DFT results

| Formula | Space group | Case | Functional | Remark | Result | experiment |
|---|---|---|---|---|---|---|
| C<sub>8</sub>H<sub>6</sub>Te<sub>2</sub> | P2<sub>1</sub>/c, No. 14 | - | HSE06+D3 | - | lattice constant a 9.699 Å; lattice constant b 5.996 Å; lattice constant c 8.295 Å; density 2.638 g/cm³; mean distance to the nearest neighbour 1.240 Å; β of the conventional cell 111.2 ° | - |
| orthorhombic BeSiN<sub>2</sub> | - | -0.8% uniaxial strain along [010] | PBEsol | - | lattice constant a 4.985 Å; lattice constant b 5.698 Å; lattice constant c 4.680 Å; density 3.253 g/cm³; mean distance to the nearest neighbour 1.743 Å; shortest distance from N to its first shell of neighbours 1.740 Å | BeSiN2 (Pna21): a = 4.977, b = 5.747, c = 4.674 Å (diffraction, on the paper's own axes); unstrained BeSiN2 (Pna21): density = 3.24 g/cm³ (298 K, X-ray) |
| IrNiPd4 | Amm2, no. 38 | ε_biax = -1.5% in the (001) plane | PBEsol | - | lattice constant a 4.377 Å; lattice constant b 2.659 Å; lattice constant c 14.14 Å; density 13.65 g/cm³; mean distance to the nearest neighbour 2.659 Å; shortest distance from Ir to its first shell of neighbours 2.659 Å | - |
| Na<sub>2</sub>MgGeS<sub>4</sub> | I-42m, No. 121 | - | PBEsol | - | lattice constant a 7.148 Å; lattice constant c 6.285 Å; density 2.804 g/cm³; mean distance to the nearest neighbour 2.452 Å | - |
| AuCoS<sub>2</sub> | R-3m, No. 166 | - | PBEsol | - | lattice constant a 3.314 Å; lattice constant c 20.51 Å; density 8.173 g/cm³; mean distance to the nearest neighbour 2.236 Å | - |
| urea (CH4N2O) | P-421m | at 2 GPa | HSE06+D3 | - | lattice constant a 5.306 Å; lattice constant c 4.622 Å; density 1.533 g/cm³; mean distance to the nearest neighbour 1.075 Å; shortest distance from O to its first shell of neighbours 1.268 Å; longest distance from O to its first shell of neighbours 1.268 Å | CH4N2O (P-421m) at ambient pressure: a = 5.578, c = 4.695 Å (123 K, diffraction) |
| Pt5Se6Te4 | P-3m1 | +1.5% uniaxial strain along [1-100] | r2SCAN+D3(BJ) | - | lattice constant a 3.910 Å; lattice constant c 25.40 Å; density 9.771 g/cm³; mean distance to the nearest neighbour 2.589 Å; shortest distance from Se to its first shell of neighbours 2.546 Å; longest distance from Se to its first shell of neighbours 2.595 Å | - |
| Si<sub>4</sub>CSn<sub>2</sub>Ge | P1, No. 1 | Cm order with 100% unlike pairs | r²SCAN | - | lattice constant a 3.884 Å; lattice constant b 6.636 Å; lattice constant c 6.842 Å; density 4.332 g/cm³; mean distance to the nearest neighbour 2.251 Å | - |
| C<sub>16</sub>H<sub>11</sub>ClO | P1, No. 1 | - | r2SCAN+D3(BJ) | - | lattice constant a 3.823 Å; lattice constant b 6.430 Å; lattice constant c 12.09 Å; density 1.472 g/cm³; mean distance to the nearest neighbour 1.168 Å | a = 3.865, b = 6.523, c = 12.17 Å (single crystal, 100 K, single-crystal X-ray diffraction, on the paper's own axes) |
| C<sub>5</sub>H<sub>5</sub>NO<sub>3</sub>S | P2<sub>1</sub>/c, No. 14 | at 6 GPa | r2SCAN+D3(BJ) | - | lattice constant a 4.814 Å; lattice constant b 14.18 Å; lattice constant c 7.534 Å; density 2.202 g/cm³; mean distance to the nearest neighbour 1.191 Å; shortest distance from C to its first shell of neighbours 1.070 Å | C5H5NO3S (P21/c): a = 5.428 Å (single crystal, 298 K, single-crystal X-ray diffraction, on the paper's own axes) |
| cubic spinel ZnGa<sub>2</sub>O<sub>4</sub> | - | - | HSE06 | - | lattice constant a 8.351 Å; density 6.131 g/cm³; mean distance to the nearest neighbour 1.984 Å; shortest distance from Zn to its first shell of neighbours 1.981 Å; longest distance from Zn to its first shell of neighbours 1.981 Å | a = 8.33 Å (spinel, X-ray diffraction), density = 6.17 g/cm³ (spinel, single crystal) |
| NiIrGe<sub>2</sub> | P2<sub>1</sub>/c, No. 14 | -1.5% biaxial strain in the (001) plane | r²SCAN | - | lattice constant a 6.748 Å; lattice constant b 6.025 Å; lattice constant c 5.601 Å; density 11.56 g/cm³; mean distance to the nearest neighbour 2.390 Å; shortest distance from Ge to its first shell of neighbours 2.353 Å | - |
| Ga<sub>5</sub>AlAs<sub>4</sub>Sb<sub>2</sub> | P3m1, No. 156 | -2.4% biaxial strain in the (0001) plane | r²SCAN | - | lattice constant a 4.009 Å; lattice constant c 20.54 Å; density 5.338 g/cm³; mean distance to the nearest neighbour 2.468 Å; shortest distance from Al to its first shell of neighbours 2.451 Å; longest distance from Al to its first shell of neighbours 2.667 Å | - |
| VGe<sub>2</sub> | I4/mmm, No. 139 | - | r²SCAN | - | lattice constant a 3.259 Å; lattice constant c 8.173 Å; density 7.506 g/cm³; mean distance to the nearest neighbour 2.637 Å; shortest distance from V to another atom 2.653 Å | - |
| Pb<sub>2</sub>SnTi<sub>3</sub>O<sub>9</sub> | P4/mmm, No. 123 | at 2 GPa | r²SCAN | - | lattice constant a 3.920 Å; lattice constant c 11.76 Å; density 7.543 g/cm³; mean distance to the nearest neighbour 2.119 Å; shortest distance from Ti to its first shell of neighbours 1.947 Å; longest distance from Ti to its first shell of neighbours 1.967 Å | - |
| Ta<sub>2</sub>Au | I4/mmm, No. 139 | - | r²SCAN | - | lattice constant a 2.822 Å; lattice constant c 13.27 Å; density 17.57 g/cm³; mean distance to the nearest neighbour 2.822 Å | - |
| Sr2SnO4 | P42/ncm | -0.5% uniaxial strain along [001] | HSE06 | - | lattice constant a 5.794 Å; lattice constant c 12.41 Å; density 5.709 g/cm³; mean distance to the nearest neighbour 2.153 Å; shortest distance from Sn to its first shell of neighbours 2.045 Å; longest distance from Sn to its first shell of neighbours 2.076 Å | - |
| Mg4Zn3O7 | R3m | - | r²SCAN | - | lattice constant a 2.993 Å; lattice constant c 51.26 Å; density 5.076 g/cm³; mean distance to the nearest neighbour 2.108 Å; shortest distance from O to its first shell of neighbours 2.092 Å; longest distance from O to its first shell of neighbours 2.140 Å | - |
| CH<sub>3</sub>N<sub>3</sub>O<sub>2</sub>Se | P-1, No. 2 | at 8 GPa | r2SCAN+D3(BJ) | - | lattice constant a 5.312 Å; lattice constant b 5.601 Å; lattice constant c 6.973 Å; density 3.033 g/cm³; mean distance to the nearest neighbour 1.261 Å; shortest distance from O to its first shell of neighbours 1.603 Å | - |
| BaSrAl<sub>4</sub>Ge<sub>4</sub> | Cmmm, No. 65 | - | PBEsol | - | lattice constant a 6.000 Å; lattice constant b 12.29 Å; lattice constant c 5.981 Å; density 4.694 g/cm³; mean distance to the nearest neighbour 2.756 Å; shortest distance from Ge to its first shell of neighbours 2.602 Å | - |
| Pb6CdSTe6 | R3m | +1% biaxial strain in the (0001) plane | r²SCAN | - | lattice constant a 4.564 Å; lattice constant c 76.55 Å; density 7.766 g/cm³; mean distance to the nearest neighbour 3.177 Å; shortest distance from Cd to its first shell of neighbours 3.096 Å; longest distance from Cd to its first shell of neighbours 3.100 Å | - |
| GaB<sub>3</sub>N<sub>4</sub> | Imm2, No. 44 | - | r2SCAN+D3(BJ) | - | lattice constant a 2.645 Å; lattice constant b 13.30 Å; lattice constant c 4.741 Å; density 3.149 g/cm³; mean distance to the nearest neighbour 1.501 Å; shortest distance from B to its first shell of neighbours 1.350 Å | - |
| Y<sub>3</sub>Ni<sub>2</sub>Ag<sub>3</sub> | P-62m, No. 189 | - | r²SCAN | - | lattice constant a 7.183 Å; lattice constant c 3.635 Å; density 7.236 g/cm³; mean distance to the nearest neighbour 2.825 Å; shortest distance from Ni to its first shell of neighbours 2.824 Å; longest distance from Ni to its first shell of neighbours 2.826 Å | - |
| C<sub>4</sub>OS<sub>5</sub> | Pc, No. 7 | at 2 GPa | r2SCAN+D3(BJ) | - | lattice constant a 3.727 Å; lattice constant b 10.34 Å; lattice constant c 8.548 Å; density 2.313 g/cm³; mean distance to the nearest neighbour 1.530 Å | C4OS5 (Pc): a = 3.964, b = 11.021 Å (single crystal, 294 K, single-crystal X-ray diffraction, on the paper's own axes) |
| Y<sub>8</sub>Te<sub>3</sub> | R-3m, No. 166 | - | r²SCAN | - | lattice constant a 3.965 Å; lattice constant c 78.66 Å; density 5.089 g/cm³; mean distance to the nearest neighbour 3.256 Å; shortest distance from Y to its first shell of neighbours 3.032 Å; longest distance from Y to its first shell of neighbours 3.965 Å | - |
| V<sub>2</sub>Fe<sub>3</sub>Ni<sub>3</sub> | Pmmm, No. 47 | - | r²SCAN | doubtful | lattice constant a 3.560 Å; lattice constant b 3.611 Å; lattice constant c 7.138 Å; density 8.063 g/cm³; mean distance to the nearest neighbour 2.502 Å | - |
| PtInSi | P4/nmm, No. 129 | -0.75% uniaxial strain along [110] | r²SCAN | - | lattice constant a 4.262 Å; lattice constant c 6.160 Å; density 10.03 g/cm³; mean distance to the nearest neighbour 2.579 Å; shortest distance from Si to its first shell of neighbours 2.452 Å; longest distance from Si to its first shell of neighbours 2.452 Å | - |
| rhombohedral CdSnO<sub>3</sub> | - | -1% uniaxial strain along [11-20] | HSE06 | - | lattice constant a 5.468 Å; lattice constant c 15.12 Å; density 7.157 g/cm³; mean distance to the nearest neighbour 2.077 Å; shortest distance from Cd to its first shell of neighbours 2.218 Å; longest distance from Cd to its first shell of neighbours 2.502 Å | unstrained CdSnO3 (ilmenite, R-3): a = 5.454, c = 14.968 Å; unstrained CdSnO3 (perovskite type, Pnma): density = 7.615 g/cm³ (X-ray cell volume) |
| C3H6N8 | P-1 | -1% biaxial strain in the (001) plane | r2SCAN+D3(BJ) | - | lattice constant a 6.071 Å; lattice constant b 6.922 Å; lattice constant c 7.909 Å; density 1.834 g/cm³; mean distance to the nearest neighbour 1.165 Å; shortest distance from C to its first shell of neighbours 1.306 Å | - |
| cubic Mn3Ga | Fm-3m | +2% biaxial strain in the (111) plane | PBEsol | - | lattice constant a 5.765 Å; density 8.133 g/cm³; mean distance to the nearest neighbour 2.444 Å; shortest distance from Ga to its first shell of neighbours 2.455 Å; longest distance from Ga to its first shell of neighbours 2.510 Å; strain normal to the (111) plane -0.970 % | Mn3Ga (D0_3, Fm-3m): a = 5.91 Å (cubic, out-of-plane parameter, film on V (001)); unstrained Mn3Ga (tetragonal, I4/mmm): density = 7184 kg/m³, or 7.184 g/cm³ (300 K, from X-ray cell) |
| Ti2PtAl3 | P63/mmc | +3% biaxial strain in the (0001) plane | PBEsol | - | lattice constant a 5.296 Å; lattice constant c 7.902 Å; density 6.432 g/cm³; mean distance to the nearest neighbour 2.618 Å; shortest distance from Pt to its first shell of neighbours 2.526 Å; longest distance from Pt to its first shell of neighbours 2.526 Å | - |
| Bi<sub>4</sub>As<sub>4</sub>Se<sub>8</sub>TeS<sub>3</sub> | Pm, No. 6 | - | rev-vdW-DF2 | - | lattice constant a 6.878 Å; lattice constant b 3.968 Å; lattice constant c 19.02 Å; density 6.425 g/cm³; mean distance to the nearest neighbour 2.719 Å; β of the conventional cell 97.40 ° | - |